First-principles data

When the magnesium zinc telluride MgZn3Te4 (space group No. 160) is calculated with AM05, the V/N is 30.5 Å3/atom. We ran r2SCAN meta-GGA on the Ni-In-Cu compound NiInCu2 (space group No. 119) and found that its V/N is 13.3 Å3/atom. When antiperovskite Li3SeF is calculated with GAM, the V/N is 13.4 Å3/atom. When Pb4Se2STe (space group No. 8) is calculated with DFT-LDA, the V/N is 27.6 Å3/atom. We ran r2SCAN meta-GGA on Ba2SbBr (space group P4/mmm) and found that its V/N is 42.0 Å3/atom. We ran HSE06 hybrid DFT on PbZnSeTe (space group P3m1) and found that its V/N is 33.3 Å3/atom. When the Ti-Ta-Mo compound TiTaMo2 (space group No. 216) is calculated with r2SCAN meta-GGA, the V/N is 16.2 Å3/atom. We ran GGA-PBEsol on the zinc cadmium selenide ZnCdSe2 (space group No. 123) and found that its V/N is 20.5 Å3/atom. When the Hf-V-Ta-Nb compound HfVTa4Nb4 (space group No. 2) is calculated with HISS, the V/N is 18.0 Å3/atom. We ran GGA-PBEsol on titanium orthosilicate (space group No. 65) and found that its V/N is 9.1 Å3/atom. In the lab, unstrained WN (P-6m2) shows a volume of 10.23 Å³/atom (diffraction). When NbO-type tungsten mononitride (biaxially strained by +1% in the (001) plane) is calculated with HSE06 hybrid DFT, the V/N is 11.5 Å3/atom. We ran r2SCAN-L on Ba2Rh4Ga2AsP (space group Amm2) and found that its V/N is 21.2 Å3/atom. We ran r2SCAN meta-GGA on SnSr4Si2GeO12 (space group No. 1) and found that its V/N is 15.0 Å3/atom. When the Co-Ni compound Co4Ni (space group No. 71) is calculated with r2SCAN+rVV10, the V/N is 10.6 Å3/atom. We ran r2SCAN meta-GGA on the Ba-Sr-Sc compound Ba2SrSc (space group No. 99) and found that its V/N is 49.6 Å3/atom. When Zn5Se2Te3 (space group No. 160) is calculated with DFT-LDA, the V/N is 24.8 Å3/atom. When MgRaAsH (space group No. 156) is calculated with r2SCAN meta-GGA, the V/N is 24.1 Å3/atom. We ran Stillinger-Weber (force field) on ZnCd3SeS2Te (space group Cm) and found that its V/N is 26.3 Å3/atom. We ran GGA-PBEsol on the mercury beryllium zinc sulfide HgBeZn2S4 (space group No. 160) and found that its V/N is 19.3 Å3/atom. When In4AsPSb2 (space group No. 8) is calculated with HSE06 hybrid DFT, the V/N is 30.8 Å3/atom. When unstrained ZnWO4 (P2/c) is measured, the volume is 11.07 Å³/atom (293 K, diffraction). We ran r2SCAN+SOC on monoclinic zinc tungsten oxide (under uniaxial strain of +2% in the [010] direction) and found that its V/N is 11.0 Å3/atom. When the yttrium gallium nitride YGa3N4 (space group No. 160) is calculated with PET-OMat-S (machine-learned potential), the V/N is 13.3 Å3/atom. When Pt2AsP3 (space group No. 4) is calculated with PET-OMAD-S (machine-learned potential), the V/N is 16.0 Å3/atom. We ran r2SCAN meta-GGA on Mg4O3F2 (space group No. 12) and found that its V/N is 10.3 Å3/atom.